DFT results

- ordered Ba$_{0.5}$Sr$_{0.5}$TiO$_{3}$ in R3m, rhombohedral: PBE ρ$_{calc}$ 5.350 g/cm³, average nearest-neighbor distance 2.055 angstrom, lattice constant a 5.664 angstrom, lattice parameter c 13.96 angstrom, average bond length from Ba to its 12 closest atoms 2.840 angstrom, average bond length from Sr to its 12 closest atoms 2.842 angstrom
- Al$_{6}$P$_{4}$SbAs(010) surface in Cm, monoclinic, 17.9 Å slab: HSE06@PBE calculated band gap E$_{g}$ 1.21 eV
- SrPbGe$_{2}$O$_{6}$ in P4/mmm, tetragonal, neutral germanium-site vacancy, 30-atom host supercell, chemical potentials taken from the elemental phases: PBEsol defect formation enthalpy ΔH$_{f}$ 5.34 eV
- scandium(III) nitride, (001) thin film, t ≈ 9 Å, outermost Sc atoms replaced with In: HSEsol ionization potential 4.52 eV
- NiO in Fm-3m, Cu substituting for Ni, 6.25% Cu: PBE (remark: not the ground state) spin polarization near the Fermi level -4.33 %
- NbMoRu$_{6}$ in P4/mmm, tetragonal, neutral niobium-site vacancy, +2% biaxial strain in the (001) plane, 32-atom supercell: PBE DOS near E$_{F}$ (about ±0.4 eV) 1.209 states/eV per atom
- Sn$_{3}$PbSe$_{4}$ in Pm$\bar{3}$m, cubic: r2SCAN lattice constant a 6.057 angstrom, ρ$_{calc}$ 6.570 g/cm³, average nearest-neighbor distance 3.029 angstrom, average bond length from Se to its 6 closest atoms 3.029 angstrom
- CoNi(11$\bar{2}$0) surface in R$\bar{3}$m, rhombohedral, 4.9 Å slab: LDA (remark: doubtful) spin polarization near the Fermi level -76.71 %
- ordered Zn$_{0.75}$Cd$_{0.25}$Se in P$\bar{4}$3m, cubic: HSE06@PBE calculated band gap E$_{g}$ 1.99 eV; vs observed: Zn0.75Cd0.25Se (alloy, F-43m): band gap 2.46 eV (film, 15 K, photoluminescence)
- ZrTiTeSe3, sheet: r2SCAN+SOC (remark: doubtful: it includes the strain energy of another functional's geometry) E$_{f}$ -1.28 eV/atom
- Ta$_{2}$NbC$_{3}$ in P$\bar{6}$m2, hexagonal, boron dopant on a carbon site (next to 2 Nb and 3 Ta), substitution level 1/18: r2SCAN lattice constant a 3.719 angstrom, lattice parameter c 13.21 angstrom, mean dopant–neighbour distance over the 5 closest atoms 2.202 angstrom, lattice volume change on a per-atom basis 0.510 %
- ordered Mg$_{0.5}$Zn$_{0.5}$Br$_{2}$ in C2/m, monoclinic: PET-OMAD-S+D3(BJ) (machine-learned potential) polycrystalline shear modulus in the Voigt-Reuss-Hill approximation 15.03 GPa, E$_{Hill}$ 37.91 GPa, Poisson's ratio (Voigt–Reuss–Hill average) 0.261